Computed values

According to r²SCAN+D3(BJ)+SOC, NbSbS (Immm) has a calculated bandgap of 0.0 eV.
According to PBEsol+D3(BJ), Li10N3Br (P-6m2) (under biaxial strain of +1% in the (0001) plane) has a calculated bandgap of 1.4 eV.
At the PBEsol0 level, Mg3NSb (Pm-3m) (using the Mg3NBi cell parameters) shows a calculated bandgap of 2.0 eV. Experimentally, Mg3NSb (Pm-3m) has a smallest direct gap of 1.3 eV (film, 295 K, optical absorption onset).
At the DFT-HSE06 level, ordered In0.5Ga0.25Al0.25As (P3m1) shows a calculated bandgap of 0.7 eV.
According to HSE06+D3(BJ), Ca2CdI2Br4 (C2/m) has a calculated bandgap of 3.7 eV.
At the DFT-r2SCAN level, BaAuAgGe2 (F222) shows a calculated bandgap of 0.0 eV.
According to DFT-PBEsol, RuPtGeSi (Pmc2_1) has a calculated bandgap of 0.0 eV.
At the HISS level, ordered HgSe0.5Te0.5 (R3m) ((11-20) in-plane biaxial strain of +4.5%, no out-of-plane cell relaxation) shows a calculated bandgap of 0.0 eV.
According to mBEEF, HfZrNb2Ge2 (I4mm) has a calculated bandgap of 0.0 eV.
At the r²SCAN+D3(BJ) level, ordered GaMo0.5W0.5O4F (P-4m2) (+1.6% [100] uniaxial strain) shows a calculated bandgap of 3.6 eV.
According to DFT-HSE06, BaCu2AsP (I4mm) (using the BaRh2AsP cell parameters) has a calculated bandgap of 0.0 eV.
At the GW (G0W0 from HSE06) level, zirconium(IV) nitride (R-3m) (under biaxial strain of +0.8% in the (0001) plane) shows a calculated bandgap of 1.8 eV. As measured, unstrained Zr3N4 (phase not stated) has a band gap of 2.2 eV (approximate value).
At the DFT-r2SCAN level, Mo2RhAg (Pmmm) (on the lattice of Mo2RhNi) shows a calculated bandgap of 0.0 eV.
At the DFT (LDA) level, ordered BeZn1.5Cd0.5SeTe2 (C2) (+1% [100] uniaxial strain) shows a calculated bandgap of 1.1 eV.
According to DFT-r2SCAN, silver aluminum sulfide (P3m1) (under biaxial strain of -1.5% in the (0001) plane) has a calculated bandgap of 2.2 eV. In experiments on unstrained AgAlS2 (chalcopyrite, I-42d), the band gap is 3.13 eV.
According to mTASK, potassium nitrate (Pmmn) has a calculated bandgap of 4.8 eV.
At the DFT-HSE06 level, Ca2PtAu (Amm2) shows a calculated bandgap of 0.0 eV.
At the DFT-HSE06 level, Ge6SiC (R3m) (-0.5% [0001] uniaxial strain) shows a calculated bandgap of 0.0 eV.
At the AK13 level, MgCu2HfTe4 (I-42m) shows a calculated bandgap of 1.1 eV.
According to DFT-HSE06, InGa2 (Fd-3m) has a calculated bandgap of 0.0 eV.
At the DFT-HSE06 level, potassium tantalate (Pm-3m) (sheared by +1.2% between the [001] and [110] axes) shows a calculated bandgap of 3.5 eV. Experimentally, unstrained KTaO3 (perovskite, Pm-3m) has a band gap of 3.5 eV (approximate).
According to r²SCAN+D4, Cu2GaBTe4 (I-4) (ε = +1% along [100], all other strain components zero) has a calculated bandgap of 1.0 eV.
At the DFT-r2SCAN level, In3Al2As5 (R3m) (+4.5% uniaxial strain along [0001], other dimensions held) shows a calculated bandgap of 0.3 eV.
At the DFT-PBEsol level, CaZnCl4 (I4_1/a) shows a calculated bandgap of 4.4 eV.